MgLa2SnO6 (R-3) by DFT (r2SCAN) (remark: without LO-TO splitting) -> top zone-centre optical mode 682 cm^-1 [observed: MgLa2SnO6 (P21/c): highest zone-centre phonon 668.6 cm⁻¹ (powder, Raman)]
InAl2NAs2 (P3m1), (0001) in-plane biaxial strain of +1.5% by SCAN0 -> theoretical band-gap energy 1.01 eV
ordered Cd0.25Zn0.75S0.75Se0.25 (R3m) by DFT-PBEsol -> bulk modulus B 69 GPa
RhB (P-6m2) by hybrid DFT (HSE06) -> volume 10.2 Å3/atom
2H-Ag, +2.25% [11-20]/[0001] shear strain by TPSS -> density of states within about 0.2 eV of the Fermi energy 0.281 states/eV per atom, mean Fermi velocity ⟨vF⟩ 13.44 10⁵ m/s
spinel CdIn2O4 (Fd-3m), (110) in-plane biaxial strain of -1% by hybrid DFT (HSE06) -> theoretical smallest direct gap 2.659 eV
ordered La3N2Te0.5S0.5 (C2/m) by DFT (LDA) -> theoretical band-gap energy 0.00 eV
Zr3VC4 (Cmmm), lattice parameters set to Zr3TaC4 values by PBEsol+DMFT -> maximum PM-phase persistent d-shell moment 0.233 Bohr magnetons, largest equal-time local magnetic moment of any d shell 1.751 Bohr magnetons, quasiparticle mass enhancement 1.141
Zr3Rh (Pm-3n) by hybrid DFT (HSE06) -> lowest Γ-point phonon frequency excluding acoustic modes (imaginary reported as negative) 52.74 cm^-1
Pt2AgCu (P4mm) by rev-vdW-DF2 -> formation energy from the elements -0.02 eV atom⁻¹
TiSi2C3 (P3m1), (10-10) in-plane biaxial strain of +0.5% by DFT-PBEsol -> lowest Γ-point phonon frequency excluding acoustic modes (imaginary reported as negative) 128.1 cm^-1, average lattice thermal conductivity at 300 K 121.3 W/(m K), κph(300 K) perpendicular to the c axis 153.8 W/(m K), lattice thermal conductivity κL along c at 300 K 56.48 W/(m K), mean κ_lat of the monoisotopic crystal at T = 300 K 137.0 W/(m K)
TiPd4 (I4/m) by LAK -> density of states within about 0.2 eV of the Fermi energy 0.908 states/eV per atom
ZrSi2 (Cmmm) by DFT (LDA) (remark: doubtful: it includes the strain energy of another functional's geometry) -> energy relative to the Cmcm phase 103.8 meV/atom
Al4NAs3 (Amm2), (010) in-plane biaxial strain of +1% by PET-OMAD-S (machine-learned potential) (remark: without LO-TO splitting) -> top zone-centre optical mode 546 cm^-1
ZnSnBi2 (I-42d), uniaxial [001] strain of +0.75% by DFT (LDA) -> density of states within about 0.2 eV of the Fermi energy 0.117 states/eV per atom, total energy per atom referenced to zero strain 0.204 meV/atom, axial stress under uniaxial loading (tensile positive) 0.283 GPa
Ba2Sc2P2C (I4/mmm), lattice parameters set to Ba2Sc2P2O values by DFT (r2SCAN) -> density of states within about 0.2 eV of the Fermi energy 0.259 states/eV per atom
V5Pt (Cmmm) by DFT-PBEsol -> bulk modulus B 224 GPa
GaAl2PBi2 (Imm2) by DFT-PBEsol -> lowest Γ-point phonon frequency excluding acoustic modes (imaginary reported as negative) 37.76 cm^-1
La2SSe2 (Immm) by DFT-PBEsol -> θD from the mean sound velocity 176.3 K
SrIrRhSe6 (P312) by hybrid DFT (HSE06) -> theoretical band-gap energy 0.00 eV
TiWV2Ge2 (P4mm) by DFT (r2SCAN) -> volume 14.6 Å3/atom
La4Sc (R-3m), P = 1.5 GPa by WC -> theoretical band-gap energy 0.00 eV
ordered InAs0.4P0.6 (R3m) by DFT-PBEsol -> Voigt–Reuss–Hill shear modulus 29.44 GPa, VRH Young's modulus 76.20 GPa, C11 107.2 GPa, C12 42.52 GPa, C13 35.24 GPa, C33 114.6 GPa
MgPb3Sn2Te6 (C2/m) by DFT-PBEsol (remark: doubtful) -> CBM effective mass 0.19 m₀
YNi2Zn4 (I4/mmm) by SevenNet-l3i5 (machine-learned potential) -> formation energy from the elements -0.33 eV atom⁻¹
ordered W0.5Mo0.5Al5 (P312) by DFT-PBEsol -> bulk modulus B 130 GPa
GePb10C (P3m1) by DFT-PBEsol -> formation energy from the elements 0.63 eV atom⁻¹
AlPO4 (P21), (001) in-plane biaxial strain of +1.2% by hybrid DFT (HSE06) -> a 5.143 angstrom, b lattice parameter 8.551 angstrom, c lattice constant 5.142 angstrom, density 2.068 g/cm³, average nearest-neighbour interatomic distance 1.556 angstrom, shortest Al–X distance (X in the first shell) 1.727 angstrom [observed: unstrained AlPO4 (phase not stated): density 2.59 g/cm³ (298 K, hexagonal)]
SrSe4 (C2/c) by HISS (remark: doubtful: this method may have relaxed the cell to another structure than the given one) -> theoretical band-gap energy 2.13 eV
ordered In0.25Ga0.75P0.75Sb0.25 (R3m) by GFN1-xTB (tight binding) -> volume 24.4 Å3/atom
Ni5Au (P4/mmm) by r²SCAN+rVV10 -> magnetization M 0.60 μB/atom
B1 CaO, (111) in-plane biaxial strain of -3% by DD-RSH-CAM -> theoretical band-gap energy 6.89 eV [observed: unstrained CaO (Fm-3m): band gap 6.9 eV (direct, optical)]